Net moment: theory against experiment

Co2TiGe (Fm-3m)
- calculated, vdW-DF-cx: 0.42 μB/atom
- calculated, HSE: 0.5 μB/atom
- calculated, MS2: 0.5 μB/atom
- calculated, GGA-PBEsol: 0.496 μB/atom
- calculated, r²SCAN: 0.5 μB/atom
- experiment: 0.485 μB (saturation moment per atom, L2_1 Heusler, 5 K, SQUID magnetometry)
- experiment: 0.497 μB/atom (roughly, at 2 K, by SQUID magnetometry, on a polycrystal)
- experiment: 0.4975 μB (saturation moment per atom, polycrystal, 2 K, SQUID-VSM saturation magnetization)
- experiment: 0.5 μB (saturation moment per atom, low temperature compared to Tc, SQUID magnetometry)

melilite-type Ba2FeSi2O7
- calculated, r²SCAN: 0 μB/atom
- calculated, PBE+U: 0 μB/atom
- experiment: 0.3217 μB (saturation moment per atom, tetragonal melilite, single crystal, 0.6 K, pulsed-field magnetization)

Eu3Bi2S4F4 (I4/mmm)
- calculated, r²SCAN+D3(BJ): 1.584 μB/atom
- calculated, r²SCAN+rVV10: 1.565 μB/atom
- calculated, HSE06+D3(BJ): 1.587 μB/atom
- calculated, rVV10: 1.552 μB/atom
- experiment: 1.291 μB (saturation moment per atom, polycrystal, saturation value of a Brillouin fit to M(H) at 5 K)

spinel CuCr2Te4
- calculated, r²SCAN: 0.783 μB/atom
- calculated, r²SCAN+rVV10: 0.78 μB/atom
- calculated, GGA-PBE: 0.779 μB/atom
- experiment: 0.704 μB (saturation moment per atom, normal spinel)
- experiment: 0.714 μB/atom (roughly)
- experiment: 0.71 μB (saturation moment per atom, approximate value)

Ba2FeReO6 (I4/mmm)
- calculated, PBE+U: 0.3 μB/atom
- calculated, r²SCAN: 0.3 μB/atom
- calculated, r²SCAN+U: 0.3 μB/atom
- experiment: 0.3 μB (saturation moment per atom, high-field magnetization)

antiperovskite Mn3ZnC (Pm-3m)
- calculated, RPBE: 1.367 μB/atom
- calculated, r²SCAN: 1.854 μB/atom
- calculated, GGA-PBE: 1.397 μB/atom
- calculated, PW91: 1.364 μB/atom
- experiment: 0.942 μB (saturation moment per atom, cubic perovskite, ferromagnetic cubic phase, extrapolated from 231 K)
- experiment: 0.6 μB (saturation moment per atom, perovskite)

NiPdF6 (R-3)
- calculated, revTPSS: 0.25 μB/atom
- calculated, GGA-PBE: 0.25 μB/atom
- calculated, PBE0: 0.25 μB/atom
- calculated, HSE: 0.25 μB/atom
- calculated, GGA-PBEsol: 0.25 μB/atom
- experiment: 0.177 μB (saturation moment per atom, LiSbF6 type, 4.2 K, magnetization vs 1/H)

PrCuSb2 (P4/nmm)
- calculated, GGA-PBEsol: 0.506 μB/atom
- calculated, rVV10+U: 0.501 μB/atom
- calculated, r²SCAN: 0.538 μB/atom
- calculated, LDA (VWN): 0.494 μB/atom
- calculated, HSE: 0.492 μB/atom
- experiment: 0.35 μB (saturation moment per atom, layered tetragonal, single crystal, in a saturating field, along c, 3 K, SQUID magnetisation)

Co (Fm-3m)
- calculated, r²SCAN: 1.837 μB/atom
- calculated, HSE: 1.824 μB/atom
- calculated, DFT-LDA: 1.567 μB/atom
- calculated, revTPSS: 1.696 μB/atom
- calculated, GGA-PBE: 1.647 μB/atom
- experiment: 1.7 μB (saturation moment per atom, fcc, bulk phase value)
- experiment: 1.75 μB (saturation moment per atom, fcc)

RbCr(SO4)2 (P-3)
- calculated, GGA-PBEsol: 0.25 μB/atom
- calculated, HSE: 0.25 μB/atom
- calculated, mBJ: 0.25 μB/atom
- calculated, r²SCAN+U: 0.25 μB/atom
- calculated, r²SCAN: 0.25 μB/atom
- experiment: 0.25 μB (saturation moment per atom, powder, 1.8 K, magnetisation against field)

Fe2NiAl (F-43m)
- calculated, GGA-PBEsol: 1.16 μB/atom
- calculated, TPSS: 1.197 μB/atom
- calculated, DFT-LDA: 1.127 μB/atom
- calculated, GGA-PBE: 1.202 μB/atom
- calculated, r²SCAN: 1.268 μB/atom
- experiment: 1.115 μB (saturation moment per atom, inverse Heusler, Hg2CuTi type, SQUID magnetometry)

GdNi4In (F-43m)
- calculated, r²SCAN: 1.129 μB/atom
- calculated, PBEsol+SOC: 1.152 μB/atom
- calculated, MGGAC: 1.09 μB/atom
- calculated, GGA-PBEsol: 1.162 μB/atom
- calculated, SCAN+rVV10: 1.138 μB/atom
- experiment: 1.15 μB (saturation moment per atom, powder, 2 K, SQUID magnetometry)